## monoclinic AgBi2 in P21/m
PBE results
calculated electronic band gap: 0.0 eV
observed: AgBi2 (phase not stated): band gap = 0 eV (a metal, no gap)

## cubic perovskite SrNbO3 in Pm-3m, uniaxial [110] strain of -1.5%
PET-OMAD-S (machine-learned potential) results
volume per atom: 13 Å³/atom
observed: unstrained SrNbO3 (Pnma): volume = 13.07 Å³/atom (diffraction)

## monoclinic SnC3O8 in C2/m
PBEsol results
remark: doubtful: it includes the strain energy of another functional's geometry
E_form: 0.2 eV/atom

## monoclinic SrC2N2S2 in C2/c, biaxial ε∥ = -3%, (001) plane
r2SCAN results
volume per atom: 18 Å³/atom
observed: unstrained SrC2N2S2 (C2/c): volume = 19.12 Å³/atom (diffraction)

## W2Mo2GeSi7 in P4mm, +1.2% biaxial strain in the (001) plane
PBEsol results
calculated electronic band gap: 0.0 eV

## monoclinic Ag3CuNi2Sn2 in Pm, under uniaxial strain of +2% in the [001] direction, other dimensions fixed
r2SCAN results
remark: doubtful: the average over energy may be far from the value at the Fermi level itself, and can even change the other way
near-Fermi-level density of states (DOS, window half-width ≈ 0.2 eV): 0.428 states/eV per atom

## ZnIn2Se4 in Fd-3m
r2SCAN results
volume per atom: 25 Å³/atom
observed: ZnIn2Se4 (I-4): volume = 26.60 Å³/atom (diffraction)

## trigonal Sn3STe2 in P-3m1
SevenNet-0 (machine-learned potential) results
volume per atom: 30 Å³/atom

## cubic vanadium carbide
PBE results
bulk elastic modulus: 307 GPa

## L12 Ni3Pt
PBE results
volume per atom: 12 Å³/atom

## HfNb2N3 in Immm
SevenNet-0 (machine-learned potential) results
remark: without LO-TO splitting
highest optical phonon frequency at Γ: 445 cm^-1

## orthorhombic Sr2LaNbO6 in Pmm2, biaxial ε∥ = +1.5%, (001) plane
PBE0@PBE results
calculated direct band gap: 4.931 eV

## InGa4N5 in I-4m2
revPBE+D3(BJ) results
E_form: -0.4 eV/atom

## monoclinic Cd2SSe in Cm, biaxial ε∥ = +0.5%, (100) plane
Stillinger-Weber (force field) results
volume per atom: 26 Å³/atom

## monoclinic Pb3CdSe4 in C2/m, biaxial ε∥ = +3%, (100) plane
PBE results
effective mass of electrons: 0.21 m_0

## monoclinic Li2AgAl3O6 in C2/m, biaxial ε∥ = -2.4%, (001) plane
PBE+D3(BJ) results
calculated electronic band gap: 2.3 eV